* strontium magnesium oxide (SrMgO2) [P4/nmm], constrained to the BaMgO2 lattice: DFT-HSE06 calculated electronic band gap 4.14 eV
* intermetallic Co4Ni2AlIn5 [I4/mmm]: r²SCAN-L calculated electronic band gap 0.00 eV
* barium tin lead oxide (Ba2SnPbO6) [R3]: DD-r²SCANH calculated electronic band gap 4.17 eV
* cesium hydrogen sulfide (CsHS) [R3m]: DFT-HSE06 calculated electronic band gap 4.21 eV
* δ-gallium(II) selenide, uniaxially strained by +2% along [11-20], zero transverse strain: PBEsol+D3 calculated electronic band gap 0.57 eV [measured: GaSe (P63mc): band gap = 3.5 eV (film, 1 layer, 77 K, scanning tunnelling spectroscopy)]
* intermetallic Ti2TaW5 [C2/m], +3% equibiaxial strain in (001): DFT-r2SCAN calculated electronic band gap 0.00 eV
* lutetium boride (Lu2B) [Fm-3m]: PBEsol+U calculated electronic band gap 0.00 eV
* TaBTe [R-3m]: DFT-r2SCAN calculated electronic band gap 0.00 eV
* GaAlPN [P3m1]: DFT-HSE06 calculated electronic band gap 0.00 eV
* TiMoSi3C5 [P3m1]: PBEsol+DMFT calculated electronic band gap 0.00 eV
* Al7P2As3Sb2 [R3m], +1.5% equibiaxial strain in (10-10): PBE0-1/3 calculated electronic band gap 1.90 eV
* HfAuIn [F-43m], +2% biaxial strain in the (001) plane, other dimensions held: DFT-HSE06 calculated electronic band gap 0.52 eV
* barium gallium oxide (Ba2Ga2O5) [C2/m]: DFT-HSE06 calculated electronic band gap 4.53 eV
* CaNiIn2 [Cmcm]: DFT-HSE06 calculated electronic band gap 0.00 eV
* SiSSe [I2_12_12_1]: DFT-HSE06 calculated electronic band gap 3.56 eV
* Mn3Co4Zn [R-3m]: PBEsol+DMFT calculated electronic band gap 0.00 eV
* Cd2PbSiPAs3 [P1]: DFT-HSE06 calculated electronic band gap 0.58 eV
* ZnSiPAs [Cc]: DFT-PBEsol calculated electronic band gap 1.03 eV
* VTiSiC3 [P3m1], under 6 GPa: DFT-r2SCAN calculated electronic band gap 0.00 eV
* sodium lithium selenide (Na3LiSe2) [P-4m2]: DD-PBE0 calculated electronic band gap 3.85 eV
* Cs2PbF2Cl2 [I4/mmm]: DFT-r2SCAN calculated electronic band gap 3.78 eV
* calcium strontium tin oxide (Ca2SrSn2O7) [I4/mmm]: WC calculated electronic band gap 2.23 eV
* Ca6SnS8 [Fm-3m]: RS-DDH calculated electronic band gap 2.63 eV
* KMgPCl6 [P312], +3.6% equibiaxial strain in (10-10): vdW-DF3-opt1 calculated electronic band gap 3.12 eV